Simulation summary

Task: estimate the r2SCAN+rVV10 result for Co-site Zn in AlCoLa₂O₆ (R3̄) (1/4 substitution).
Answer: total magnetization of the cell 13 Bohr magnetons and largest on-site spin moment 3.126 Bohr magnetons

Q: What does DFT-r2SCAN give for the CoTlCl₃ (101̄0) surface (P6₃/mmc) (t_film = 17.6 Å)?
A: The magnetization M is 0.60 Bohr magnetons per atom.

Task: estimate the HSE12s result for the MnSr₂O₃F (100) surface (P4/nmm) (t_film = 3.8 Å) (remark: not the ground state).
Answer: ionization potential (IP) 5.27 eV

Task: estimate the DFT-r2SCAN result for Al₈PAs₃Sb₄ (C2).
Answer: lattice parameter a 8.354 Å, unit cell dimension b 11.75 Å and lattice constant c 8.359 Å

Q: What does DFT (LDA) give for neutral antisite Te on the Mo sublattice (next to 2 S, 3 Se and 1 Te) in Mo₄S₂Se₅Te (Pm) (24-atom supercell, referenced to the pure elements)?
A: The defect formation enthalpy ΔHf is 5.44 eV.

Task: estimate the optB88-vdW result for the In₃PdRu₂Sc₃ (101̄0) surface (P6̄2m) (t_film = 19.8 Å).
Answer: electron work function 4.01 eV

Task: estimate the SCAN result for the BiHgBaRb (110) surface (F4̄3m) (t_film = 11.9 Å) (remark: doubtful: it includes the strain energy of another functional's geometry).
Answer: surface formation energy 0.31 J/m2

Task: estimate the DFT-HSE06 result for the Al₂Cu₄Ni (010) surface (Cm) (t_film = 7.1 Å).
Answer: D(E) averaged from about 0.2 eV below to about 0.2 eV above EF 0.282 states/eV per atom

Q: What does DFT (LDA) give for a neutral Ge vacancy defect in AgGeAsO₅ (C2/c) (simulation box of 32 atoms)?
A: The total magnetization of the cell is 0.000 Bohr magnetons and the largest on-site spin moment is 0.000 Bohr magnetons.

Task: estimate the DFT-r2SCAN result for a neutral As vacancy defect in In₇P₂As₂Sb₃ (I4̄m2) (28-atom supercell, referenced to the pure elements).
Answer: defect formation enthalpy ΔHf 2.23 eV

Task: estimate the DFT-PBEsol result for the MgCaBa₆ (100) surface (I4/mmm) (t_film = 12.7 Å).
Answer: mean nearest-neighbor separation 3.838 Å, z_max − z_min of the slab's atomic positions 9.975 Å and minimum nearest-neighbour distance 3.531 Å

Q: What does DFT-r2SCAN give for a neutral Pd vacancy in Ti2PdIn (P4/mmm) (32-atom cell, from the pure elements)?
A: The defect formation enthalpy ΔHf is 2.65 eV.

Q: What does DFT-HSE06 give for Sc-site Zr (next to 3 La and 9 Sc) in Sc₃La₂ (R3̄m) (1/21 substitution) (remark: doubtful: it includes the strain energy of another functional's geometry)?
A: The energy of substitution is 0.15 eV.

As measured, Sc2Te3 (Fddd) has a volume of 29.41 Å³/atom (298 K, diffraction).
Task: estimate the DFT-HSE06 result for Sc₂Te₃ (C2/c).
Answer: volume per atom 30.1 Å^3/atom

Task: estimate the HSE12s result for a neutral Ni vacancy defect (next to 9 Ni and 2 P) in Ni₈LaP₂ (C2/m) (simulation box of 33 atoms).
Answer: D(E) averaged from about 0.4 eV below to about 0.4 eV above EF 0.427 states/eV per atom

Task: estimate the vdW-DF-cx result for the (110) surface of V5W4Cr (P4/mmm) (8.5 Å film).
Answer: electron work function 4.50 eV

Q: What does DFT-PBEsol give for FeLiCl₄ (I4̄)?
A: The incompressibility is 5 GPa.

Q: What does DFT-HSE06 give for the SnCuScS₃ (110) surface (Cmc2₁) (t_film = 10.8 Å)?
A: The mean nearest-neighbor separation is 2.375 Å, the z_max − z_min of the slab's atomic positions is 11.00 Å and the minimum nearest-neighbour distance is 2.200 Å.

Q: What does DFT-HSE06 give for the Ni₂Co₃Rh (112̄0) surface (P3m1) (t_film = 5.1 Å) (remark: doubtful: the run may have ended in a false, metastable or unconverged electronic or spin state)?
A: The D(E) averaged from about 0.2 eV below to about 0.2 eV above EF is 0.194 states/eV per atom, the spin polarization near EF is 36.15 % and the largest on-site spin moment is 2.240 Bohr magnetons.

Task: estimate the DFT-PBEsol result for InGa7P5As3 (Cm).
Answer: GH 45.77 GPa, VRH Young's modulus 114.4 GPa, Hill-averaged Poisson ratio 0.249 and Vickers hardness HV from an empirical formula 6.912 GPa

Task: estimate the r2SCAN+D3(BJ)-ATM result for a neutral Se vacancy in CuIn5S4Se4 (P-42m) (28-atom cell, from the pure elements) (remark: doubtful: it includes the strain energy of another functional's geometry).
Answer: defect formation enthalpy ΔHf 2.10 eV

Q: What does r2SCAN+D4+SOC give for the AuBa₃ (112̄0) surface (R3̄m) (t_film = 6.9 Å)?
A: The surface formation energy is 0.44 J/m2.

Q: What does DFT-HSE06 give for a (001) slab of Pd₂MgAs (thickness t ≈ 8 Å (ordered-cell indices), Cd substitution at the outermost Mg sites)?
A: The theoretical bandgap is 0.00 eV.

Q: What does optPBE-vdW give for a (001) slab of PtCo (about 7 Å thick, with palladium in place of the outermost platinum)?
A: The magnetization M is 1.01 Bohr magnetons per atom.